1. Pb2MnO4 (P-421c): RPBE lattice parameter a 13.323 angstrom, cell parameter along the c axis 5.258 angstrom; vs experimental value: a = 12.773, c = 5.142 Å (diffraction)
2. TlAgTe2 (I-4m2): rVV10 lattice parameter a 3.601 angstrom, cell parameter along the c axis 19.085 angstrom; vs experimental value: a = 3.92, c = 15.22 Å (298 K)
3. GdCd4O(BO3)3 (Cm, no. 8): r2SCAN lattice parameter a 7.935 angstrom, cell parameter along the b axis 15.714 angstrom, cell parameter along the c axis 3.527 angstrom, lattice angle β 100.14 deg
4. alpha-Bi2O2(SeO3) (Aem2): r2SCAN+D3 lattice parameter a 11.358 angstrom, cell parameter along the b axis 16.270 angstrom, cell parameter along the c axis 5.480 angstrom; vs experimental value: a = 11.425, b = 16.244, c = 5.487 Å (293 K, diffraction, on the paper's own axes)
5. B20 CoSi (P213): revPBE lattice parameter a 4.451 angstrom; vs experimental value: a = 4.45 Å (cP8)
6. Ca3Fe2Si3O12 (Ia-3d): B3LYP lattice parameter a 12.156 angstrom; vs experimental value: a = 12.048 Å (andradite)
7. Na3AlF6 (P21/c, no. 14): LAK lattice parameter a 5.313 angstrom, cell parameter along the b axis 5.547 angstrom, cell parameter along the c axis 9.264 angstrom, lattice angle β 124.43 deg; vs experimental value: a = 5.414 Å (monoclinic alpha phase, 295 K, P21/n setting, diffraction, on the paper's own axes)
8. Ag7PbP3S12 (P21/c, no. 14): HSE06+D3 lattice parameter a 10.667 angstrom, cell parameter along the b axis 9.733 angstrom, cell parameter along the c axis 20.880 angstrom, lattice angle β 118.72 deg